Simulation summary

Ba2SrLu4O9 (R3) by DFT-PBEsol -> B0 123 GPa
YPdGa2Al4 (P4/mmm) by DFT-HSE06 -> electronic density of states near the Fermi level (within about 0.2 eV) 0.148 states/eV per atom
CuGePO (R3m) by DFT-HSE06 -> E_form -0.48 eV per atom
Sn3STe5 (P3m1) by DFT-HSE06 -> calculated band-gap energy 0.00 eV
CoB (P6_3/mmc), lattice fixed to that of PtB by DFT-PBEsol -> calculated band-gap energy 0.00 eV; vs experiment: unstrained CoB (Pnma): band gap = 0 eV (a metal, no gap)
anatase (TiO2) by HSE06+BSE -> lowest direct exciton binding energy 0.358 eV, photon energy of the first optically allowed exciton resonance 3.599 eV, 589 nm refractive index with excitonic contributions included 2.584; vs experiment: refractive index = 2.55 (anatase, visible); TiO2 (I41/amd): exciton binding = 0.18 eV (for the direct exciton, relative to the direct gap, at 20 K, by photoemission and ellipsometry, on an n-doped single crystal)
Sb2O2Se (P2_1/m) by r2SCAN+D4 -> average electronic part of the relative permittivity 5.699, static refractive index n(0) averaged over directions 2.387
Ga3AlN4 (P3m1), +2.4% biaxial strain in the (0001) plane, other dimensions held by PET-MAD-S 1.6 (machine-learned potential) -> energy difference ΔE with respect to the unstrained lattice 18.47 meV atom⁻¹, mean biaxial stress (tension positive) 10.55 GPa
ordered PbGe0.75Sn0.25 (R3m) by PET-OMat-S (machine-learned potential) (remark: without LO-TO splitting) -> maximum zone-center phonon frequency (no LO-TO splitting) 220 1/cm
Ca8AgAu3 (P422) by DFT-PBEsol -> single-crystal elastic constant C44 13.49 GPa, Poisson's ratio from the Hill-averaged bulk and shear moduli 0.317, longitudinal sound velocity vl (polycrystalline) 3.431 km s⁻¹, polycrystalline transverse sound velocity 1.778 km s⁻¹, Debye temperature from elastic constants 193.5 K
BaAl2B2O7 (R32) by DFT-PBEsol -> calculated band-gap energy 4.74 eV; vs experiment: optical gap = 6.19 eV
Ga2Ge2O7 (C2/m) by DFT (LDA) -> E_form -1.97 eV per atom
Ta2Co3Ni (R-3m) by SevenNet-l3i5 (machine-learned potential) (remark: doubtful: the cell and its end members may not have kept one structure) -> ΔE_mix vs. Fd-3m TaCo2 and Fd-3m TaNi2 -13.11 meV atom⁻¹
Cs3K3Br2ClI3 (Cm) by EV93 (remark: doubtful) -> hole effective mass (harmonic mean over directions) 1.921 m_0
FrLaO2 (P6_3/mmc) by PET-MAD-S 1.6 (machine-learned potential) -> volume per atom 22.1 Å^3/atom
AgCuHgSnS4 (I-4), under biaxial strain of +0.5% in the (100) plane by DFT-PBEsol -> volume per atom 22.4 Å^3/atom
Mg6HgSe3Te4 (R3m) by DFT-r2SCAN -> volume per atom 30.8 Å^3/atom
NbMnFeSn (F-43m) by DFT-PBEsol -> E_form -0.14 eV per atom
Cs2SnCl2I2 (I4/mmm) by DFT-PBEsol (remark: doubtful: two programs disagree under PBEsol) -> ε(0) 24.3
FeAl2 (Fmmm) by DFT-PBEsol -> volume per atom 14.7 Å^3/atom
SnSSe (I2_12_12_1) by DFT-PBEsol -> lowest optical phonon frequency at Γ (imaginary shown as negative) 29.06 1/cm
K2VCl3F (Immm) by DFT-HSE06 (remark: not the ground state) -> total magnetic moment per atom 0.43 μ_B/atom
LiH3S2 (C2/m) by HSE06+D3 -> calculated band-gap energy 5.16 eV
CaCu2As2 (P-3m1) by MS-B86bl -> electronic density of states near the Fermi level (within about 0.2 eV) 0.721 states/eV per atom